Simulation summary

## Po2Bi2S, sheet
HSE06+D3 results
lattice parameter along the a axis: 4.289 Å
average nearest-neighbour interatomic distance: 3.040 Å
thickness between the outermost atoms: 7.108 Å

## tin(IV) sulfide in I-42d, #122
HSE06 results
lattice parameter along the a axis: 6.029 Å
c lattice constant: 9.810 Å
ρ_calc: 3.405 g/cm³
average nearest-neighbour interatomic distance: 2.401 Å
avg. distance from S to its 2 NNs: 2.401 Å
lab value: SnS2 (P-3m1): density 4.5 g/cm³ (288 to 298 K)

## SnAt2, sheet, two layers, turned 180°, At over At
r²SCAN+rVV10 results
lattice parameter along the a axis: 4.524 Å
average nearest-neighbour interatomic distance: 3.261 Å
thickness between the outermost atoms: 11.94 Å
centre-to-centre interlayer spacing: 8.033 Å

## BaTiO3 in Amm2
PBEsol results
lattice parameter along the a axis: 3.954 Å
b lattice parameter: 5.655 Å
c lattice constant: 5.672 Å
ρ_calc: 6.106 g/cm³
average nearest-neighbour interatomic distance: 2.072 Å
avg. distance from Ba to its 12 NNs: 2.821 Å
lab value: a = 3.983, b = 5.675, c = 5.695 Å (diffraction, on the paper's own axes); BaTiO3 (P4mm): density 6.017 g/cm³

## NaAgCdSe₂ in P3m1, #156
r2SCAN results
lattice parameter along the a axis: 4.381 Å
c lattice constant: 7.255 Å
ρ_calc: 5.525 g/cm³
average nearest-neighbour interatomic distance: 2.744 Å
avg. distance from Se to its 7 NNs: 2.880 Å

## Mn₂FeGa in P4/mmm, #123
PBEsol results
lattice parameter along the a axis: 3.816 Å
c lattice constant: 3.181 Å
ρ_calc: 8.437 g/cm³
average nearest-neighbour interatomic distance: 2.484 Å
avg. distance from Ga to its 12 NNs: 2.556 Å

## ZrGeO4 in I41/amd
HSE06 results
lattice parameter along the a axis: 6.701 Å
c lattice constant: 6.258 Å
ρ_calc: 5.386 g/cm³
average nearest-neighbour interatomic distance: 1.803 Å
avg. distance from Zr to its 8 NNs: 2.212 Å
lab value: a = 6.694, c = 6.265 Å (powder, X-ray diffraction)

## ZrPd₂Ga in P6₃/mmc, #194
r2SCAN results
lattice parameter along the a axis: 4.293 Å
c lattice constant: 8.558 Å
ρ_calc: 9.087 g/cm³
average nearest-neighbour interatomic distance: 2.652 Å
avg. distance from Ga to its 6 NNs: 2.587 Å

## MoIrCo₂ in Ama2, #40
r2SCAN results
lattice parameter along the a axis: 4.234 Å
b lattice parameter: 9.178 Å
c lattice constant: 5.224 Å
ρ_calc: 13.29 g/cm³
average nearest-neighbour interatomic distance: 2.546 Å
avg. distance from Mo to its 12 NNs: 2.625 Å

## germanium(IV) selenide in I-42d, #122
r2SCAN results
lattice parameter along the a axis: 5.947 Å
c lattice constant: 9.543 Å
ρ_calc: 4.537 g/cm³
average nearest-neighbour interatomic distance: 2.372 Å
avg. distance from Ge to its 4 NNs: 2.372 Å
lab value: a = 5.731, c = 9.691 Å (powder X-ray diffraction); GeSe2 (amorphous): density 4.22 g/cm³

## CrIrNi in P2₁/m, #11
r2SCAN results
lattice parameter along the a axis: 4.456 Å
b lattice parameter: 4.170 Å
c lattice constant: 4.470 Å
ρ_calc: 13.96 g/cm³
average nearest-neighbour interatomic distance: 2.501 Å
lattice angle β of the conventional cell: 119.8 deg

## CuAuS₂F₂ in P2/m, #10, m/n superlattice, m = 1, n = 1
r²SCAN+D3(BJ) results
remark: doubtful
lattice parameter along the a axis: 5.197 Å

## ZrSeHI, sheet, 2L, parallel, top-layer Se over bottom-layer H
HSE06+D3 results
lattice parameter along the a axis: 3.668 Å
thickness between the outermost atoms: 11.11 Å
centre-to-centre interlayer spacing: 7.315 Å

## V6MoFe in Pm-3
r2SCAN results
lattice parameter along the a axis: 4.726 Å
ρ_calc: 7.197 g/cm³
average nearest-neighbour interatomic distance: 2.383 Å
avg. distance from V to its 14 NNs: 2.746 Å

## Y₃GaN in Pm-3m, #221
r2SCAN results
lattice parameter along the a axis: 4.737 Å
ρ_calc: 5.475 g/cm³
average nearest-neighbour interatomic distance: 2.565 Å
avg. distance from N to its 6 NNs: 2.368 Å

## IrSn₂ in Fm-3m, #225
r2SCAN results
lattice parameter along the a axis: 6.374 Å
ρ_calc: 11.02 g/cm³
average nearest-neighbour interatomic distance: 2.760 Å
avg. distance from Sn to its 4 NNs: 2.760 Å
lab value: a = 6.338 Å (fluorite type)

## TiNb2Cd in P42/mmc
r2SCAN results
lattice parameter along the a axis: 5.221 Å
c lattice constant: 5.329 Å
ρ_calc: 7.913 g/cm³
average nearest-neighbour interatomic distance: 2.680 Å
avg. distance from Ti to its 14 NNs: 3.046 Å

## Ba₂OTe in P4/nmm, #129
HSE06 results
lattice parameter along the a axis: 5.059 Å
c lattice constant: 10.04 Å
ρ_calc: 5.405 g/cm³
average nearest-neighbour interatomic distance: 2.786 Å
mean nearest-neighbour distance of Ba: 2.558 Å
lab value: a = 5.034, c = 9.944 Å (200 K, diffraction)

## Co4NiAg in Amm2
PBEsol results
lattice parameter along the a axis: 3.611 Å
b lattice parameter: 3.616 Å
c lattice constant: 10.52 Å
ρ_calc: 9.728 g/cm³
average nearest-neighbour interatomic distance: 2.434 Å
avg. distance from Co to its 12 NNs: 2.525 Å

## SnZnS₂, sheet, bilayer, one layer rotated by 180°, S at the hollow site
r²SCAN+rVV10 results
lattice parameter along the a axis: 3.792 Å
average nearest-neighbour interatomic distance: 2.431 Å
thickness between the outermost atoms: 12.31 Å
centre-to-centre interlayer spacing: 7.741 Å

## RuCo in Pmma
PBEsol results
lattice parameter along the a axis: 4.067 Å
b lattice parameter: 2.612 Å
c lattice constant: 4.411 Å
ρ_calc: 11.34 g/cm³
average nearest-neighbour interatomic distance: 2.490 Å
avg. distance from Ru to its 12 NNs: 2.557 Å

## CaLaSe₂ in P4/mmm, #123
r2SCAN results
lattice parameter along the a axis: 4.265 Å
c lattice constant: 6.043 Å
ρ_calc: 5.090 g/cm³
average nearest-neighbour interatomic distance: 3.016 Å
avg. distance from Se to its 6 NNs: 3.018 Å

## PdPtGe in P63mc
r2SCAN results
lattice parameter along the a axis: 4.091 Å
c lattice constant: 6.631 Å
ρ_calc: 12.93 g/cm³
average nearest-neighbour interatomic distance: 2.508 Å
avg. distance from Ge to its 7 NNs: 2.521 Å

## rock-salt ZrN in Fm-3m
r2SCAN results
lattice parameter along the a axis: 4.588 Å
ρ_calc: 7.239 g/cm³
average nearest-neighbour interatomic distance: 2.294 Å
avg. distance from N to its 6 NNs: 2.294 Å
lab value: a = 4.575 Å, density 7.09 g/cm³ (cubic, 298 K)

## AuO in C2/m, #12
r²SCAN+D3(BJ) results
remark: doubtful: two programs disagree under rev-vdW-DF2
lattice parameter along the a axis: 6.385 Å

## BaPt₂BiSb in P2₁/m, #11
r2SCAN results
lattice parameter along the a axis: 4.907 Å
b lattice parameter: 4.815 Å
c lattice constant: 10.70 Å
ρ_calc: 11.28 g/cm³
average nearest-neighbour interatomic distance: 2.828 Å
lattice angle β of the conventional cell: 91.59 deg

## nickel(IV) oxide, sheet, 180°-twisted bilayer, O-on-Ni stacking
HSE06+D3 results
lattice parameter along the a axis: 2.757 Å
average nearest-neighbour interatomic distance: 1.846 Å
thickness between the outermost atoms: 6.480 Å
centre-to-centre interlayer spacing: 4.610 Å

## MnCoSi in Pnma, #62
PBEsol results
lattice parameter along the a axis: 5.612 Å
b lattice parameter: 3.599 Å
c lattice constant: 6.778 Å
ρ_calc: 6.888 g/cm³
average nearest-neighbour interatomic distance: 2.308 Å
avg. distance from Co to its 4 NNs: 2.237 Å
lab value: a = 5.835 Å (powder, Guinier X-ray diffraction, on the paper's own axes)

## Nb₃Ta₂Mo₂ in R-3m, #166
r2SCAN results
lattice parameter along the a axis: 4.607 Å
c lattice constant: 19.68 Å
ρ_calc: 11.47 g/cm³
average nearest-neighbour interatomic distance: 2.743 Å
avg. distance from Ta to its 14 NNs: 3.007 Å

## NaCaSb in F-43m, #216
HSE06 results
lattice parameter along the a axis: 7.375 Å
ρ_calc: 3.061 g/cm³
average nearest-neighbour interatomic distance: 3.193 Å
avg. distance from Ca to its 4 NNs: 3.193 Å

## IrNi4 in I4/m
PBEsol results
lattice parameter along the a axis: 5.609 Å
c lattice constant: 3.538 Å
ρ_calc: 12.74 g/cm³
average nearest-neighbour interatomic distance: 2.500 Å
avg. distance from Ni to its 12 NNs: 2.506 Å

## Ti₂SnP in P6₃/mmc, #194
r2SCAN results
lattice parameter along the a axis: 3.499 Å
c lattice constant: 13.61 Å
ρ_calc: 5.647 g/cm³
average nearest-neighbour interatomic distance: 2.536 Å
avg. distance from P to its 6 NNs: 2.415 Å